Calculated properties

Within r²SCAN, Mg3IrO6 [R3] (remark: the magnetic order is undecided) is found to have a highest magnetic moment on any atom of 1.14 μ_B and a μ_0M_s of 0.00 T.
Sn₇Co₂La₃ [Cmmm] was studied in r²SCAN, where its highest magnetic moment on any atom equals 0.71 μ_B, its μ_0M_s equals 0.05 T, its magnitude of the spin polarisation of the Fermi-level density of states equals 26 % and its E(lowest non-FM order) − E(FM) equals 7 meV per magnetic atom.
TcPtF₈ [C2] was studied in r²SCAN, where its highest magnetic moment on any atom equals 1.51 μ_B, its μ_0M_s equals 0.00 T and its E(lowest non-FM order) − E(FM) equals -5.2 meV per magnetic atom.
IrFe₂MnO₈ [P2] was studied in r²SCAN, where its highest magnetic moment on any atom equals 3.70 μ_B, its μ_0M_s equals 0.01 T, its magnitude of the spin polarisation of the Fermi-level density of states equals 45 % and its E(lowest non-FM order) − E(FM) equals -67 meV per magnetic atom.
Within r²SCAN, Cr3O4(OH)F [Cm] (remark: the magnetic order is undecided) is found to have a highest magnetic moment on any atom of 2.20 μ_B, a μ_0M_s of 0.99 T, a magnitude of the spin polarisation of the Fermi-level density of states of 100 % and an E(lowest non-FM order) − E(FM) of 3 meV per magnetic atom.
AgLi₄O₃ [P4̄m2] was studied in r²SCAN, where its highest magnetic moment on any atom equals 0.20 μ_B, its μ_0M_s equals 0.00 T, its magnitude of the spin polarisation of the Fermi-level density of states equals 0.0 % and its E(lowest non-FM order) − E(FM) equals -19 meV per magnetic atom.
NiCaK₂F₆ [Fm3̄m] was studied in r²SCAN, where its highest magnetic moment on any atom equals 1.72 μ_B, its μ_0M_s equals 0.00 T and its E(lowest non-FM order) − E(FM) equals -1 meV per magnetic atom.
Within r2SCAN+rVV10, CuCoTe4 [P21/c] (remark: the magnetic order is undecided) is found to have a highest magnetic moment on any atom of 0.48 μ_B, a μ_0M_s of 0.02 T, a magnitude of the spin polarisation of the Fermi-level density of states of 34 % and an E(lowest non-FM order) − E(FM) of 5 meV per magnetic atom.
AgF₄ [R3̄m] was studied in GGA-PBE, where its highest magnetic moment on any atom equals 0.08 μ_B, its μ_0M_s equals 0.03 T, its magnitude of the spin polarisation of the Fermi-level density of states equals 71 % and its E(lowest non-FM order) − E(FM) equals 3 meV per magnetic atom.
Within r²SCAN, chromium phosphide [Pnma] is found to have a highest magnetic moment on any atom of 2.33 μ_B, a μ_0M_s of 0.00 T, a magnitude of the spin polarisation of the Fermi-level density of states of 0.0 % and an E(lowest non-FM order) − E(FM) of -70 meV per magnetic atom.
Mn₃SbO₈ [P4̄2₁m] was studied in r2SCAN+U, where its highest magnetic moment on any atom equals 3.06 μ_B, its μ_0M_s equals 0.95 T, its magnitude of the spin polarisation of the Fermi-level density of states equals 100 % and its E(lowest non-FM order) − E(FM) equals 17.2 meV per magnetic atom.
Experiment gives BaCoO3 (P63/mmc) an ordered moment of 0.53 μB (for Co, by neutron diffraction, on a powder). BaCoO3 [P212121] was studied in r²SCAN, where its highest magnetic moment on any atom equals 2.74 μ_B, its μ_0M_s equals 0.00 T and its E(lowest non-FM order) − E(FM) equals -310 meV per magnetic atom.
Al₂Tc [Cmcm] was studied in r²SCAN, where its highest magnetic moment on any atom equals 0.42 μ_B, its μ_0M_s equals 0.00 T, its magnitude of the spin polarisation of the Fermi-level density of states equals 0.0 % and its E(lowest non-FM order) − E(FM) equals -16 meV per magnetic atom.
Within r²SCAN, Fe2IrTcO8 [P2] is found to have a highest magnetic moment on any atom of 3.66 μ_B, a μ_0M_s of 0.00 T, a magnitude of the spin polarisation of the Fermi-level density of states of 100 % and an E(lowest non-FM order) − E(FM) of -133 meV per magnetic atom.
NaGdC₂O₆ [Pmc2₁] was studied in r²SCAN (remark: the magnetic order is undecided), where its highest magnetic moment on any atom equals 6.90 μ_B, its μ_0M_s equals 0.00 T and its E(lowest non-FM order) − E(FM) equals 0.0 meV per magnetic atom.
Within r²SCAN, D019 Co₃V is found to have a highest magnetic moment on any atom of 1.26 μ_B, a μ_0M_s of 0.54 T and a magnitude of the spin polarisation of the Fermi-level density of states of 61 %.